{"formula": "orthorhombic GeSi2O6", "sg": "#21", "xc": "HSEsol", "calculated band gap [eV]": 6.5}
{"formula": "TiTaC2", "sg": "Pmmn", "case": "+0.8% uniaxial strain along [100]", "xc": "GGA-PBEsol", "calculated band gap [eV]": 0.0}
{"formula": "trigonal ordered Cd0.5Zn0.5O", "sg": "#156", "xc": "HSEsol", "calculated band gap [eV]": 1.4}
{"formula": "WMoSeTe3", "sg": "P3m1", "case": "-1.6% biaxial strain in the (0001) plane", "xc": "HSE06 hybrid DFT", "calculated band gap [eV]": 1.0}
{"formula": "monoclinic InSb3Te6", "sg": "#8", "case": "applied [001]–[010] shear of +3.6%", "xc": "r2SCAN+D3(BJ)", "calculated band gap [eV]": 0.2}
{"formula": "wurtzite BN", "case": "biaxially strained by -1% in the (11-20) plane", "xc": "GW (G0W0 from LDA)", "calculated band gap [eV]": 7.0, "expt.": "unstrained BN (hexagonal (h-BN), P63/mmc): band gap = 5.8 eV (reflection)"}
{"formula": "monoclinic Pb4Cd4S7Se", "sg": "#8", "case": "-1.2% axial strain in the [001] direction", "xc": "GGA-PBEsol", "calculated band gap [eV]": 1.3}
{"formula": "monoclinic AuPTe2O8", "sg": "#3", "xc": "DFT-LDA", "calculated band gap [eV]": 0.3}
{"formula": "orthorhombic Ge2N2O", "sg": "#36", "xc": "HSE06@PBE", "calculated band gap [eV]": 4.0}
{"formula": "monoclinic NaLiY2Te4", "sg": "#8", "xc": "r2SCAN meta-GGA", "calculated band gap [eV]": 1.2}
{"formula": "tetragonal ScNbO4", "sg": "#115", "xc": "GW (G0W0 from PBEsol)", "calculated band gap [eV]": 3.2, "expt.": "ScNbO4 (monoclinic wolframite-type, P2/c): band gap = 4.8 eV (powder, UV-vis diffuse reflectance)"}
{"formula": "orthorhombic ordered Ga0.5Al0.5N", "sg": "#31", "case": "biaxially strained by +0.8% in the (001) plane", "xc": "DFT-LDA", "calculated band gap [eV]": 2.8}
{"formula": "rhombohedral ordered PbS0.75Se0.25", "sg": "#166", "case": "biaxially strained by -1% in the (0001) plane", "xc": "PBE0", "calculated band gap [eV]": 1.1}
{"formula": "hexagonal ordered Sc0.5Al0.5N", "sg": "#187", "xc": "r2SCAN meta-GGA", "calculated band gap [eV]": 2.2}
{"formula": "monoclinic GaAl5Sb6", "sg": "#6", "xc": "PBE+D3(BJ)", "calculated band gap [eV]": 0.9}
{"formula": "orthorhombic HfSnO4", "sg": "#65", "case": "biaxially strained by +2.4% in the (001) plane", "xc": "PBE0@PBE", "calculated band gap [eV]": 4.7}
{"formula": "tetragonal NaBe2Ge2", "sg": "#129", "xc": "PBE+D3", "calculated band gap [eV]": 0.0}
{"formula": "YScTa2O8", "sg": "P2", "xc": "GW (G0W0 from PBEsol)", "calculated band gap [eV]": 6.0}
{"formula": "wurtzite AlSb", "sg": "#186", "case": "at 0.5 GPa", "xc": "GW (G0W0 from PBE)", "calculated band gap [eV]": 1.6, "expt.": "AlSb (F-43m) at ambient pressure: band gap = 1.63 eV (300 K)"}
{"formula": "orthorhombic TlGaSeTe", "sg": "#69", "xc": "HSE06@PBE", "calculated band gap [eV]": 0.9}
{"formula": "orthorhombic AuSe2NbO7", "sg": "#63", "xc": "r2SCAN+D3(BJ)", "remark": "doubtful", "calculated band gap [eV]": 0.9}
{"formula": "trigonal LuInGa2O6", "sg": "#164", "case": "with the lattice vectors of ScInGa2O6", "xc": "HSEsol", "calculated band gap [eV]": 3.8}
{"formula": "monoclinic In3Se2S", "sg": "#8", "xc": "PBE+D3(BJ)", "calculated band gap [eV]": 0.4}
{"formula": "rorisite (CaFCl)", "xc": "GW (G0W0 from PBEsol)", "calculated band gap [eV]": 8.9}